DFT results

The (110) surface plane of strontium calcium germanide SrCa3Ge2 (Pmc2_1) (8.5 Å slab) was studied in HSE06 hybrid DFT, where its ionization potential (IP) equals 2.6 eV.
Within HSE06 hybrid DFT, the (100) surface plane of calcium ferrate(IV) (CaFeO3) (Pnma) (7.9 Å slab) (remark: doubtful) is found to have a calculated energy gap of 0.6 eV.
Within revTPSS, LiAlSe2 (I-42d) (remark: doubtful: it includes the strain energy of another functional's geometry) is found to have a formation enthalpy of -1.1 eV/atom.
intermetallic Mo4RuPt2Ni (Amm2) was studied in optPBE-vdW, where its volume equals 15 Å3/atom.
Within GGA-PBEsol, intermetallic MnCo4Ni4 (I4/mmm) is found to have a calculated energy gap of 0.0 eV.
The (010) surface plane of zirconium tantalum carbide ZrTaC2 (Pmmn) (4.6 Å slab) was studied in MACE-MPA-0 (machine-learned potential), where its surface energy per unit area equals 2.0 J/m^2.
Within GGA-PBEsol, the neutral point defect As_Al in indium aluminum arsenide In3AlAs4 (I-42m) (supercell size: 40 atoms) is found to have a calculated width of the largest electronic gap close to EF of 0.305 eV and a calculated energy separation between the highest filled and lowest empty states of 0.305 eV.
Within DFT-LDA, the point defect Sb_Bi in strontium bismuth oxide Sr3BiO6 (R-3) (on 1 of 4 sublattice sites) (remark: doubtful: it includes the strain energy of another functional's geometry) is found to have an energy of substitution of -2.8 eV.
Within r2SCAN meta-GGA, the neutral point defect Mo_W in B2 MoW (Pm-3m) (Mo-rich case, periodic cell with 32 atoms) is found to have a formation energy E_f of 0.0 eV.
Within GGA-PBEsol, a 2D sheet of calcium lead bromide Ca2PbBr6 is found to have an ionization potential (IP) of 7.0 eV.
Within r²SCAN+rVV10, the (110) surface plane of thortveitite-type cobalt pyroarsenate (9.9 Å slab) is found to have a largest local magnetic moment (spin contribution) of 2.664 μB.
Within HSE06 hybrid DFT, the (101) surface plane of Rb2PoCl6 (I4/m) (11.9 Å slab) is found to have an electron affinity (EA) of 3.1 eV.
Within GGA-PBEsol, the (010) surface of Cs2HOCl (P21/m) (9.3 Å film) is found to have an ionization potential (IP) of 4.7 eV.
scandium oxybromide (ScOBr) (Pmmn) was studied in r²SCAN+D3(BJ), where its a-axis lattice constant equals 3.546 angstrom, its b-axis lattice constant equals 3.937 angstrom, its lattice parameter c equals 8.671 angstrom, its crystallographic density Dx equals 3.865 g cm⁻³, its average nearest-neighbor distance ⟨dNN⟩ equals 2.265 angstrom and its average layer spacing d_avg equals 8.671 angstrom. Experimentally, ScOBr (Pmmn) has a = 3.551, b = 3.954, c = 8.7 Å (on the paper's own axes).
Within r2SCAN meta-GGA, a neutral Sr interstitial in Sr2SnGe2 (P4/mbm) (30-atom cell) (remark: doubtful: the cell's symmetry or starting geometry may have kept it from a lower structure) is found to have a maximum change in position of a host atom of 0.757 angstrom.
Within PET-OMAD-S (machine-learned potential), the yttrium scandium germanide Y2ScGe2 (P4/mbm) is found to have a formation enthalpy of -0.9 eV/atom.